Simulation summary

Mg2 Nb1 O6 Sc1 (space group R3, rhombohedral) | HSE06 | computed band gap 5.6 eV
Cu3 Hg1 I3 Te1 (space group C222_1, orthorhombic) | r2SCAN+rVV10 | computed band gap 1.0 eV
Br6 Cd1 Sn2 (space group R-3m, rhombohedral) | HSE06 | computed band gap 2.8 eV
KScMo2O8 (space group P-3m1) | HSE06 | computed band gap 5.2 eV
La1 Pd2 Si2 (space group I4/mmm, tetragonal) | PBEsol | computed band gap 0.0 eV [measured: band gap 0 eV (a metal, no gap)]
Mo2 Na1 O8 Sb1 (space group C2, monoclinic) | r2SCAN | computed band gap 2.7 eV
Cl4 Hf1 Ti1 (space group Pmn2_1, orthorhombic) | HSE06 | computed band gap 1.1 eV
B1 K1 O2 (space group R-3c, rhombohedral) | r2SCAN | computed band gap 4.8 eV